DFT results

[PET-OMat-S (machine-learned potential)] Cr-Fe-Cu compound CrFe5Cu2 [I4/mmm]: heat of formation = 0.1 eV/atom
[r2SCAN] indium telluride (In3Te2) [R-3m], pressure: 1 GPa: lattice parameter along the a axis = 4.338 angstrom, c lattice constant = 27.74 angstrom, D_calc = 6.608 g cm⁻³, mean nearest-neighbour (NN) spacing = 3.066 angstrom, shortest In–neighbor distance in the first coordination shell = 3.042 angstrom, d_max from In to its first coordination shell = 3.163 angstrom
[r²SCANh] scandium lithium silver selenide (Sc2LiAgSe4) [Ima2]: computed energy band gap = 1.5 eV
[rMS-RPBEl] Cr-Rh compound Cr5Rh [P4/mmm] (remark: doubtful): total magnetic moment per atom = 0.5 μB per atom
[LDA] hexagonal La2O3 [P-3m1]: cell volume per atom = 16 Å³ per atom [experimental value: La2O3 (Ia-3): volume 18.62 Å³/atom (diffraction)]
[vdW-DF-cx] Ti-Ir compound TiIr5 [F-43m], same cell size and shape as TiCo5: D(E) averaged from about 0.2 eV below to about 0.2 eV above E_F = 0.965 states/eV per atom
[SCAN] V4MnRu [P4/mmm], +4.5% shear strain between [100] and [001]: computed energy band gap = 0.0 eV
[PET-OMAD-S+D3(BJ) (machine-learned potential)] C18H12Br4 [P-1], ε_biax = -1.2% in the (001) plane: ΔE vs. the undeformed cell = 0.235 meV atom⁻¹, average of the two in-plane principal stresses (tension taken as positive) = -0.271 GPa
[r2SCAN] ordered SnS0.2Se0.8 [I4/m]: heat of formation = -0.4 eV/atom
[HSE06] rubidium strontium chloride (RbSrCl3) [P4/mbm]: electron effective mass = 0.44 m₀
[WC] SrMgS2O8 [R-3]: computed energy band gap = 6.2 eV
[HSE06] palladium cobalt nickel silicide (PdCoNi2Si8) [R-3m], pressure: 6 GPa: cell volume per atom = 13 Å³ per atom
[PET-OMat-S (machine-learned potential)] NiPd3 [P4/nmm]: isotropic shear modulus μ (Hill approximation) = 50.36 GPa, VRH Young's modulus = 137.3 GPa, stiffness matrix element C11 = 249.6 GPa, stiffness matrix element C12 = 103.6 GPa, stiffness matrix element C13 = 152.4 GPa, stiffness matrix element C33 = 190.8 GPa
[HSE06] lead cadmium tin sulfide (Pb2Cd2SnS5) [I4mm], ε_biax = +0.5% in the (110) plane: lattice parameter along the a axis = 4.106 angstrom, c lattice constant = 28.93 angstrom, D_calc = 6.253 g cm⁻³, mean nearest-neighbour (NN) spacing = 2.666 angstrom, shortest Sn–neighbor distance in the first coordination shell = 2.617 angstrom, d_max from Sn to its first coordination shell = 3.625 angstrom
[r2SCAN] thallium platinum bismuth oxide (TlPtBiO6) [P312], ε_biax = -0.8% in the (10-10) plane: D(E) averaged from about 0.2 eV below to about 0.2 eV above E_F = 0.137 states/eV per atom, ΔE vs. the undeformed cell = 1.223 meV atom⁻¹, average of the two in-plane principal stresses (tension taken as positive) = -1.569 GPa
[rMS-RPBEl] GeSi7C2 [Imm2], on the lattice of SnSi7C2: D(E) averaged from about 0.2 eV below to about 0.2 eV above E_F = 0.228 states/eV per atom
[PBEsol] Sc3Mn2IrSnGe2 [Amm2], +4.5% axial strain along [010] at fixed cross-section: D(E) averaged from about 0.2 eV below to about 0.2 eV above E_F = 0.711 states/eV per atom, spin polarization P close to the Fermi level = -27.05 %, maximum spin magnetic moment on a single atom = 2.933 μ_B, uniaxial stress (+ tensile, − compressive) = 5.811 GPa
[HSE06] sodium platinum sulfide (Na2PtS2) [Immm], [010] axis strained uniaxially by -1.6%: lattice parameter along the a axis = 3.530 angstrom, unit-cell parameter b = 6.603 angstrom, c lattice constant = 8.504 angstrom, D_calc = 5.113 g cm⁻³, mean nearest-neighbour (NN) spacing = 2.602 angstrom, shortest Pt–neighbor distance in the first coordination shell = 2.346 angstrom
[r2SCAN] NiSbSn [R-3m], ε_biax = -0.5% in the (0001) plane: lattice parameter along the a axis = 4.499 angstrom, c lattice constant = 21.37 angstrom, D_calc = 7.957 g cm⁻³, mean nearest-neighbour (NN) spacing = 2.688 angstrom, shortest Sn–neighbor distance in the first coordination shell = 2.671 angstrom, d_max from Sn to its first coordination shell = 3.133 angstrom
[DD-r²SCANH] C8H28F6N2O4V2 [P-1], pressure: 0.5 GPa: maximum spin magnetic moment on a single atom = 1.101 μ_B
[r²SCAN+D3(BJ)] hafnium niobium telluride (Hf2NbTe6) [C2/m]: D(E) averaged from about 0.2 eV below to about 0.2 eV above E_F = 0.470 states/eV per atom
[r2SCAN] Li2SnGeS4 [Cm]: heat of formation = -0.9 eV/atom
[LAK] InB3PBi3 [Pmm2]: D(E) averaged from about 0.2 eV below to about 0.2 eV above E_F = 0.186 states/eV per atom
[PBEsol+DMFT] manganese carbide (Mn2C) [I4/mcm]: highest long-lived on-site d-electron moment in the paramagnetic (PM) phase = 0.525 μ_B, maximum instantaneous local moment of a d shell = 2.013 μ_B, quasiparticle mass renormalization = 1.629